Within DFT (PBE), SnMnZr (space group P-62m) is found to have a maximum spin magnetic moment on a single atom of 3.240 μB.
Mn2GeMoO7 (space group Cm) (-2% isotropic strain within the (001) plane) was studied in DFT (PBEsol), where its maximum spin magnetic moment on a single atom equals 4.283 μB, its E_strain equals 5.798 meV per atom and its mean in-plane normal stress in the tension-positive convention equals -3.369 GPa.
Within r²SCAN+D3(BJ), Mo3TaS5Se3 (space group P3m1) (+1% isotropic strain within the (0001) plane) (remark: doubtful) is found to have a maximum spin magnetic moment on a single atom of 0.451 μB.
Experimentally, unstrained NiAs2O6 (P-31m) has an ordered moment of 2.11 μB (for Ni, neutron powder diffraction). NiAs2O6 (space group P-31m) (+2% isotropic strain within the (0001) plane) was studied in DFT (PBE), where its maximum spin magnetic moment on a single atom equals 1.651 μB, its E_strain equals 10.37 meV per atom and its mean in-plane normal stress in the tension-positive convention equals 8.279 GPa.
Within DFT (PBE), Al4Ni15Cr (space group P4/mmm) is found to have a maximum spin magnetic moment on a single atom of 1.460 μB.
Measurements on Ta2NiO6 (P42/mnm) find an ordered moment of 1.6 μB (for Ni, 1.5 K, neutron powder diffraction). Within PBEsol0, Ta2NiO6 (space group P-1) is found to have a maximum spin magnetic moment on a single atom of 1.687 μB.
In experiments on Sn6Mn6Hf (P6/mmm), the ordered moment is 2.18 μB (powder, for Mn, 2 K, neutron diffraction). Sn6Mn6Hf (space group P6/mmm) was studied in DFT-LDA, where its maximum spin magnetic moment on a single atom equals 2.475 μB.
Within DFT (PBEsol), rhombohedral NdOF (-3% isotropic strain within the (0001) plane) is found to have a maximum spin magnetic moment on a single atom of 2.827 μB, an E_strain of 19.37 meV per atom and a mean in-plane normal stress in the tension-positive convention of -7.138 GPa.
In the lab, unstrained Mn3O4 (hausmannite, I41/amd) shows an ordered moment of 3.17 μB (for Mn, 29 K, octahedral B' site). Mn3O4 (space group I41/amd) (-0.75% uniaxial strain along [001]) was studied in DFT (PBE) (remark: not the ground state), where its maximum spin magnetic moment on a single atom equals 4.341 μB, its E_strain equals 0.229 meV per atom and its uniaxial stress (tension positive) equals -0.651 GPa.
Within DFT (PBE), Ti3VO8 (space group Immm) is found to have a maximum spin magnetic moment on a single atom of 0.878 μB.
CoFeLi2O4 (space group P2/m) was studied in DFT (PBEsol), where its maximum spin magnetic moment on a single atom equals 3.546 μB.
Within DFT (PBE), NiCo4V9Si8 (space group Immm) is found to have a maximum spin magnetic moment on a single atom of 0.000 μB.
AlMnLa2O6 (space group P4/mmm) (P = 10 GPa) was studied in DFT (PBE) (remark: doubtful), where its maximum spin magnetic moment on a single atom equals 3.088 μB.
Within hybrid DFT (HSE06), Mn2Ca2N (space group P4/mmm) (+1% isotropic strain within the (001) plane) (remark: doubtful: differences from other cells or methods may come from unequal k-meshes, smearings or other settings) is found to have a maximum spin magnetic moment on a single atom of 4.450 μB.
Within PBE+U, Mn3Cr4LuO12 (space group Im-3) is found to have a maximum spin magnetic moment on a single atom of 3.980 μB.
Within rVV10, CuH4CoO4 (space group P-1) ([100] axis strained uniaxially by -1.6%) is found to have a maximum spin magnetic moment on a single atom of 2.557 μB, an E_strain of 0.427 meV per atom and a uniaxial stress (tension positive) of -1.035 GPa.